* Fe3Co2 (I4/mmm): DFT (r2SCAN) density 8.24 g/cm³, energy above competing phases 3 meV/atom, cohesive energy 4.88 eV/atom, states at Fermi level 0.34 per eV per atom
* nickel selenide (NiSe) (P4₂/m): r2SCAN+rVV10 (remark: with most of the surface rearranged) elongation of the equilibrium shape 1.07, flatness of the equilibrium shape 1, share of the equilibrium shape on its main form of face 32 %, mean surface energy of the equilibrium shape 0.79 J/m², formation energy of a 5 nm particle -0.131 eV per atom, sphericity of the equilibrium shape 0.95
* AsSSc₂ (P6₃/mmc): DFT (r2SCAN) volume 19.4 Å³ per atom
* BaCs₇Ge₄Hg₄Te₁₆ (C2): HSEsol formation energy -0.66 eV per atom
* MnCoAl2 (P4/mmm), (102) surface, slab: large: DFT (r2SCAN) adsorption energy of F by r2SCAN -1.57 eV
* As₄Ni₈TmZr (Cmmm), (311)-oriented surface: learned potential, on a structure that it relaxed and DFT didn't adsorption energy of N by a learned potential, on a structure that it relaxed and DFT didn't -0.01 eV
* MgSi (Cmcm): DFT (r2SCAN) net magnetic moment 0.00 μB per atom
* Fe₃Ni₃Pt₂ (Fmmm): DFT (r2SCAN) largest atomic moment 3.26 μB, magnetisation 1.48 T, size of the spin polarisation at Fermi level 55 %, lead of parallel spins over the best other order 82 meV per magnetic atom
* AgF₂₄In₇Si₄ (P-43m): PBE0 net magnetic moment 0.00 μB per atom
* MnAu2 (I4/mmm): DFT (r2SCAN) bulk modulus 130 GPa
* β-TaON (P21/c): DD-r2SCANH with spin-orbit coupling excess of the least direct gap over the band gap by DD-r2SCANH 0.22 eV
* Al₂GaTe₃ (C2/m): DD-r2SCANH with spin-orbit coupling excess of the least direct gap over the band gap by DD-r2SCANH 0.13 eV
* Sc3GeN2 (P63/mmc): r2SCAN+rVV10 shear modulus 111 GPa, Young's modulus 269 GPa
* eulytite (bismuth orthosilicate), start: r²SCAN: G0W0@r2SCAN least direct gap by G0W0 from r2SCAN 6.23 eV, excess of the least direct gap over the band gap by G0W0 from r2SCAN 0.08 eV [lab value: optical gap 4.35 eV (single crystal, transmission cut-off wavelength)]
* pyrochlore cadmium pyroniobate: r2SCAN+rVV10 density 6.25 g/cm³, energy above competing phases 13 meV/atom, cohesive energy 5.68 eV/atom [lab value: density 6.28 g/cm³ (cubic, 298 K)]
* Er₂Sn₄Zr₃ (P2₁/c): DFT (r2SCAN) surface energy of the lowest termination of the easiest face 1.15 J/m², work function of the lowest termination of the easiest face 3.56 eV